{"compound": "tetragonal Ge2NiRuSr", "space_group": "I-4m2, tetragonal", "method": "DFT-PBEsol", "lowest ω_opt(Γ) (< 0 if imaginary) [cm⁻¹]": 133.1, "basal-plane ρe-ph at 300 K [uOhm cm]": 23.56, "ρph(300 K) along c [uOhm cm]": 15.14, "EPC constant λ": 0.235, "electronic mean free path at T = 300 K [nm]": 10.26}
{"compound": "rhombohedral LaTe2Tl", "space_group": "R3m, rhombohedral", "method": "PET-MAD-S 1.6 (machine-learned potential)", "Voigt–Reuss–Hill shear modulus [GPa]": 11.55, "VRH Young's modulus [GPa]": 30.14, "stiffness matrix element C11 [GPa]": 44.60, "stiffness matrix element C12 [GPa]": 17.38, "stiffness matrix element C13 [GPa]": 16.98, "stiffness matrix element C33 [GPa]": 40.47}
{"compound": "Ni5Pb", "space_group": "Cmmm", "method": "SevenNet-l3i5 (machine-learned potential)", "lowest ω_opt(Γ) (< 0 if imaginary) [cm⁻¹]": 73.40}
{"compound": "rhombohedral Al4CoPt2", "space_group": "R-3m, rhombohedral", "method": "DFT-PBEsol", "theoretical energy gap [eV]": 0.00}
{"compound": "orthorhombic B4P3Sb", "space_group": "Amm2, orthorhombic", "system": "ε_[100] = +1.5%, uniaxial", "method": "DFT-PBEsol", "theoretical minimum vertical band gap [eV]": 0.561}
{"compound": "tetragonal Ag2LiS4Sb", "space_group": "I-4, tetragonal", "system": "ε_[110] = +1%, uniaxial", "method": "DFT-r2SCAN", "lowest ω_opt(Γ) (< 0 if imaginary) [cm⁻¹]": 27.12}
{"compound": "hexagonal Au5Mn", "space_group": "P-62m, hexagonal", "system": "+4.5% shear, axes [0001] and [1-100]", "method": "DFT-r2SCAN", "mean NN distance [Å]": 2.845, "distance from manganese to the closest atom in its first coordination shell [Å]": 2.834, "maximum first-shell Mn–neighbour separation r_max [Å]": 2.964}
{"compound": "L12-ordered CoPt3", "method": "DFT-PBEsol", "net magnetization [μB/atom]": 0.71, "observed": "saturation moment per atom = 0.61 μB"}
{"compound": "AlN", "space_group": "Fm-3m", "system": "+1% biaxial strain in the (001) plane, other dimensions held", "method": "DFT-HSE06", "theoretical minimum vertical band gap [eV]": 6.989, "observed": "AlN (F-43m): smallest direct gap = 5.93 eV (film, spectroscopic ellipsometry)"}
{"compound": "rhombohedral BaHf2O6Sr", "space_group": "R3, rhombohedral", "system": "under 2.5 GPa", "method": "DFT-r2SCAN", "a [Å]": 5.659, "lattice parameter c [Å]": 16.34, "density ρ [g cm⁻³]": 7.452, "mean NN distance [Å]": 2.141, "distance from oxygen to the closest atom in its first coordination shell [Å]": 2.040, "maximum first-shell O–neighbour separation r_max [Å]": 2.147}
{"compound": "RbB3S5", "space_group": "P1", "method": "DFT-r2SCAN", "electron band mass [m_0]": 1.09}
{"compound": "Hf2Ir", "space_group": "I4/mcm", "method": "rev-vdW-DF2", "remark": "doubtful: it includes the strain energy of another functional's geometry", "formation enthalpy [eV atom⁻¹]": -0.72}
{"compound": "monoclinic Cs2SnTe4Zn2", "space_group": "C2/m, monoclinic", "method": "r2SCAN+SOC", "theoretical energy gap [eV]": 0.60}
{"compound": "tetragonal F2Se2Sr2Zn", "space_group": "P-4m2, tetragonal", "method": "SevenNet-l3i5 (machine-learned potential)", "remark": "without LO-TO splitting", "highest Γ-point phonon frequency [cm⁻¹]": 291}
{"compound": "B1 CTa", "system": "under biaxial strain of +0.8% in the (110) plane", "method": "DFT-HSE06", "theoretical energy gap [eV]": 0.00}
{"compound": "GeSi5N8", "space_group": "F-43m", "system": "at 2 GPa", "method": "DFT-r2SCAN", "lowest ω_opt(Γ) (< 0 if imaginary) [cm⁻¹]": 300.1, "mean phonon thermal conductivity κph at a temperature of 300 K [W/(m K)]": 86.92, "average lattice thermal conductivity of the isotopically pure crystal at 300 K [W/(m K)]": 92.91}